First-principles data

DD-r2SCANH run on AlB3N4 (P-4m2), at 6 GPa finished: calculated band gap = 5.5 eV
B3LYP run on SnSi4C (#8) finished: calculated band gap = 0.9 eV
PBEsol+DMFT run on B2 CoFe finished: largest lasting moment of a d shell in the paramagnet = 2.415 μB, largest instantaneous moment of a d shell = 2.681 μB
MS-B86bl run on Ba2LaRuO6 (P-1) (remark: not the ground state) finished: volume = 16 Å³ per atom [experiment: volume 15.59 Å³/atom (diffraction)]
DFT (PBEsol) run on IrIn2 (#123) finished: bulk modulus = 113 GPa
DFT (PBEsol) run on Cd2Gd2NiPtGe4 (#21) finished: energy of mixing from CdGdPtGe2 and CdGdNiGe2 in the I-4m2 structure = -3.991 meV/atom, Poisson's ratio (Hill average) = 0.310, longitudinal speed of sound in a polycrystal = 4.125 km/s, transverse speed of sound in a polycrystal = 2.163 km/s, elastic Debye temperature = 271.8 K
DFT (PBEsol) run on Ba2SeTe (R-3m) finished: calculated smallest direct gap = 1.830 eV
PET-OMat-S (machine-learned potential) run on Ti3NbCu2Al6 (#160) finished: transverse speed of sound in a polycrystal = 4.420 km/s, elastic Debye temperature = 584.8 K
mTASK run on LaThN2I (#11) finished: mean electron effective mass = 1.06 electron masses
rev-vdW-DF2 run on Sn2S3Te (#6) finished: volume = 26 Å³ per atom
HSE12 run on LiCu2BiS4 (#121) finished: volume = 21 Å³ per atom
DFT (r2SCAN) run on zinc-blende CdS (F-43m), +2.4% uniaxial strain along [111], other dimensions held finished: lowest optical phonon at the zone centre (negative if imaginary) = 217.4 cm⁻¹, mean electronic relative permittivity = 5.525, long-wavelength refractive index (mean over directions) = 2.350 [experiment: unstrained CdS (hawleyite, F-43m): refractive index 2.5 (at 589 nm); unstrained CdS (zincblende, F-43m): electronic permittivity 5.27]